Task: estimate the PBE result for CrVO4-type InPO<sub>4</sub>.
Answer: formation energy -1.99 eV per atom

Task: estimate the r2SCAN result for ZnBa<sub>2</sub>O<sub>2</sub>I<sub>2</sub> (space group C2/m, no. 12).
Answer: volume 28.1 Å³ per atom

Task: estimate the r2SCAN+rVV10 result for BiY<sub>3</sub>O<sub>4</sub>I<sub>4</sub> (space group P4mm, no. 99).
Answer: bulk modulus 37 GPa

Q: What does HSE06 give for Li<sub>8</sub>ZrO<sub>6</sub> (lithium zirconium oxide) (space group R-3, no. 148)?
A: The theoretical least direct gap is 6.89 eV.

Q: What does r2SCAN+U give for KFeVO<sub>4</sub> (potassium iron vanadium oxide) (space group Cc, no. 9)?
A: The magnetic moment is 0.00 μB per atom.

Task: estimate the r2SCAN+rVV10 result for K<sub>2</sub>Mo<sub>5</sub>O<sub>15</sub> (potassium molybdenum oxide) (space group C2/m, no. 12).
Answer: shear modulus 35 GPa and Young's modulus 88 GPa

Task: estimate the r2SCAN result for MgAgAs (space group F-43m).
Answer: magnetic moment 0.00 μB per atom

Q: What does r2SCAN+rVV10 give for KRaCl<sub>3</sub> (potassium radium chloride) (space group Cmcm, no. 63)?
A: The magnetic moment is 0.00 μB per atom.

Q: What does r2SCAN+rVV10 give for CsTlFe<sub>2</sub>Se<sub>4</sub> (cesium thallium iron selenide) (space group Cm, no. 8)?
A: The formation energy is -0.71 eV per atom.

Task: estimate the r2SCAN result for Cs<sub>2</sub>Pd<sub>3</sub>ZrF<sub>12</sub> (cesium palladium zirconium fluoride) (space group R-3m, no. 166).
Answer: density 4.40 g/cm³, energy above competing phases 73 meV/atom and cohesive energy 4.15 eV/atom

Task: estimate the r2SCAN+U result for Mn<sub>15</sub>AlO<sub>24</sub> (manganese aluminum oxide) (space group R-3, no. 148).
Answer: magnetic moment 1.50 μB per atom

Q: What does r2SCAN+U+rVV10 fit to orders, Monte Carlo give for Cu<sub>2</sub>CoI<sub>4</sub> (copper cobalt iodide) (space group P-42m, no. 111) (transition: Néel)?
A: The Néel temperature by the fit to orders is 9 K.

Task: estimate the r2SCAN+rVV10 result for MnSrAsF (space group P4/nmm, no. 129).
Answer: magnetic moment 0.00 μB per atom

Task: estimate the HSE06 result for ThTi<sub>2</sub>O<sub>6</sub> (thorium titanium oxide) (space group C2/m, no. 12).
Answer: formation energy -3.49 eV per atom
Measurements on ThTi2O6 (C2/m) find a formation enthalpy of -3.566 eV/atom (298 K, oxide melt drop solution calorimetry).

Task: estimate the HSE06 result for CsKI<sub>3</sub> (cesium potassium iodide) (space group I4/mmm, no. 139).
Answer: theoretical least direct gap 2.37 eV

Task: estimate the r2SCAN, of the electrons alone, at long wavelengths result for Sc<sub>2</sub>Hf<sub>5</sub>O<sub>13</sub> (scandium hafnium oxide) (space group P1, no. 1).
Answer: refractive index 2.148 and birefringence 0.018

Task: estimate the r2SCAN result for BaGe (space group Cmcm).
Answer: magnetic moment 0.00 μB per atom

Q: What does r2SCAN give for Mg<sub>2</sub>Na<sub>2</sub>Si<sub>2</sub>O<sub>7</sub> (space group C2, no. 5)?
A: The density is 2.60 g/cm³, the energy above competing phases is 41 meV/atom and the cohesive energy is 5.47 eV/atom.

Q: What does PBE give for intermetallic Gd<sub>3</sub>Mg<sub>4</sub>Ag<sub>2</sub> (space group P-6, no. 174)?
A: The density is 5.70 g/cm³, the energy above competing phases is 30 meV/atom, the cohesive energy is 2.65 eV/atom and the states at Fermi level is 1.08 per eV per atom.

Task: estimate the HSE06 result for famatinite In<sub>0.25</sub>Ga<sub>0.75</sub>As.
Answer: theoretical least direct gap 0.99 eV
Experiment gives In0.25Ga0.75As (alloy, F-43m) a band gap of 1.18 eV (film, strained on GaAs, optical measurement).

Task: estimate the PBE result for Hf<sub>2</sub>Ta<sub>2</sub>O<sub>9</sub> (hafnium tantalum oxide) (space group P-1, no. 2).
Answer: theoretical least direct gap 3.32 eV

Q: What does PBE give for half-Heusler HfIrAs (space group F-43m)?
A: The formation energy is -0.86 eV per atom.

Task: estimate the HSE06 result for RbLuS<sub>2</sub> (rubidium lutetium sulfide) (space group R-3m, no. 166).
Answer: theoretical band gap 3.27 eV
In the lab, RbLuS2 (R-3m) shows a band gap of 4.0 eV (doped, band edge in photoluminescence excitation).

Q: What does r2SCAN give for VMoCr2Ge (space group Amm2, orthorhombic)?
A: The shear modulus is 109 GPa and the Young's modulus is 262 GPa.